First-principles data

According to r2SCAN+rVV10, CsAlH (space group R$\bar{3}$m, no. 166) has a Cs 5p orbital occupancy per atom of 5.9, a centroid of the occupied Cs 5p PDOS (E$_{VBM}$ = 0) of -10.34 eV, an Al 3p orbital occupancy per atom of 2.3, a centroid of the occupied Al 3p PDOS (E$_{VBM}$ = 0) of -2.14 eV, a H 1s orbital occupancy per atom of 1.3 and a centroid of the occupied H 1s PDOS (E$_{VBM}$ = 0) of -4.61 eV.

At the r2SCAN+rVV10 level, C$_{8}$H$_{10}$N$_{4}$OS$_{2}$ (space group P2$_{1}$, no. 4) shows an electron effective mass of 5.30 m₀.

At the r2SCAN+rVV10 level, Cu2SiTe4 (space group P-42m) shows a CIELAB lightness of 50, an a* value of 4, a b* of -11 and a C* (CIELAB color) of 12.

According to r²SCAN, Zn2Ga8Al (space group C2/m) has an average Bader volume per Zn atom of 17.4 Å^3, an average Bader volume per Ga atom of 19.9 Å^3 and an average Bader volume per Al atom of 10.5 Å^3.

At the r²SCAN level, Mg$_{2}$CoRuSb$_{2}$ (space group Ibam, no. 72) shows a DOS at the Fermi level of 0.52 per eV per atom.

At the r²SCAN level, La$_{6}$Mg$_{23}$As (space group Fm$\bar{3}$m, no. 225) shows an E$_{f}$ of -0.2 eV atom⁻¹.

According to r2SCAN+U, pyrochlore Tm$_{2}$Mn$_{2}$O$_{7}$ has a T$_{C}$ (4f magnetic moments excluded) of 55 K, a mean-field ordering temperature excluding 4f moments of 91 K, a Curie–Weiss temperature excluding 4f moments of 91 K, a width of the magnon spectrum of 22 meV, a quadratic spin-wave dispersion coefficient of 26 meV Å² and an exchange stiffness of 0.54 pJ/m.

Experiment gives C6H3N3O2S (P21/c) a volume of 11.31 Å³/atom (150 K, diffraction). According to r2SCAN+rVV10, C6H3N3O2S (space group P21/c) has an atomic volume of 11 Å^3/atom.

According to r2SCAN+rVV10, CsAgHgTe2 (space group C2/m) has an average Bader volume per Cs atom of 39.8 Å^3, an average Bader volume per Ag atom of 22.9 Å^3, an average Bader volume per Hg atom of 28.0 Å^3 and an average Bader volume per Te atom of 42.1 Å^3.

At the r²SCAN level, Sc$_{2}$Pt$_{2}$Bi (space group P4/mbm, no. 127) shows a DOS at the Fermi level of 0.46 per eV per atom.

According to r²SCAN, SrPdAgSb$_{2}$ (space group P4/nmm, no. 129) has a Bader partial charge averaged over Sr sites of 1.45 e, a Bader partial charge averaged over Pd sites of -0.74 e, a Bader partial charge averaged over Ag sites of -0.18 e and a Bader partial charge averaged over Sb sites of -0.27 e.

According to r2SCAN+rVV10, La$_{7}$AsS$_{5}$ (space group Cmcm, no. 63) has a theoretical E$_{gap}$ of 0.0 eV.